Calculated properties

DFT (r2SCAN) run on monoclinic K2VO2(PO4) (space group P21/c, No. 14) finished: net moment = 0.0 μB per atom
DFT (r2SCAN) run on RaBaPt2P2 (space group P21) finished: volume = 26 Å³ per atom
a learned potential, on a structure that the potential relaxed and DFT didn't run on Sc3Ni4 (space group I4/mmm) finished: volume by a learned potential, on a structure that it relaxed and DFT didn't = 14.86 Å³ per atom, formation energy by a learned potential, on a structure that it relaxed and DFT didn't = -0.431 eV per atom, energy above rivals by a learned potential, on a structure that it relaxed and DFT didn't = 83 meV per atom
DFT-PBE run on tetragonal CsNi2S2 (space group I4/mmm, No. 139) finished: volume = 21 Å³ per atom
DFT (r2SCAN) run on K4Zr6SbTe11 (space group Pm), (001) surface finished: surface energy = 0.3 J/m²
DFT (r2SCAN) run on trigonal ScHf5As6Se12 (space group P31m, No. 157) finished: energy of formation = -1.2 eV per atom
G0W0 from r²SCAN run on hexagonal BaBeSiO4 (space group P63, No. 173) finished: least direct gap by G0W0 from r2SCAN = 7.69 eV, excess of the least direct gap over the band gap by G0W0 from r2SCAN = 0.13 eV
rev-vdW-DF2 run on tetragonal lead tellurite (space group I4mm, No. 107) finished: volume = 19 Å³ per atom [experimental value: PbTeO3 (C2/c): volume = 17.79 Å³/atom (diffraction)]
DFT (r2SCAN) run on tetragonal LaRh2Ge2 (space group I4/mmm, No. 139) finished: surface energy of the lowest termination of the easiest face = 0.99 J/m²
DFT (r2SCAN) run on cubic Co2VSi (space group F-43m, No. 216) finished: energy of formation = -0.2 eV per atom
r²SCAN+rVV10 run on tetragonal BiOI (space group P4/nmm) finished: volume = 25 Å³ per atom [experimental value: volume = 24.34 Å³/atom (295 K, diffraction)]
r²SCAN+rVV10 run on monoclinic Na2ZrS3 (space group C2/m, No. 12) finished: calculated band gap = 2.1 eV